DFT results

At the QSGW with the vertex level, tetradymite (Bi2Te2S) shows an Eg (QSGW with vertex corrections) of 0.93 eV and a vertex-corrected QSGW direct band gap of 0.93 eV. Experiment gives it a band gap of 0.22 eV (polycrystal, from the Seebeck coefficient against temperature).
According to QSGW with the vertex, ordered CdTe0.25S0.75 (R3m) has an Eg (QSGW with vertex corrections) of 1.18 eV and a vertex-corrected QSGW direct band gap of 1.18 eV.
At the QSGW with the vertex level, magnesium sulphide (MgS) (F-43m) shows an Eg (QSGW with vertex corrections) of 5.64 eV and a vertex-corrected QSGW direct band gap of 5.64 eV.
According to QSGW with the vertex, ordered In0.75Ga0.25Sb (P-43m) has an Eg (QSGW with vertex corrections) of 0.40 eV and a vertex-corrected QSGW direct band gap of 0.40 eV.
According to QSGW with the vertex, Al2BiAs (P-4m2) has an Eg (QSGW with vertex corrections) of 1.10 eV and a vertex-corrected QSGW direct band gap of 1.10 eV.
At the QSGW with the vertex level, Cd2SeS (P3m1) shows an Eg (QSGW with vertex corrections) of 2.26 eV and a vertex-corrected QSGW direct band gap of 2.26 eV.
According to QSGW with the vertex, ordered In0.5Al0.5N (Pna21) has an Eg (QSGW with vertex corrections) of 3.50 eV and a vertex-corrected QSGW direct band gap of 3.50 eV. In the lab, In0.5Al0.5N (alloy, wurtzite, P63mc) shows an optical gap of 2.56 eV (film, sputtered on sapphire, degenerate n-type 10^20-10^21 cm-3, Burstein-Moss shifted).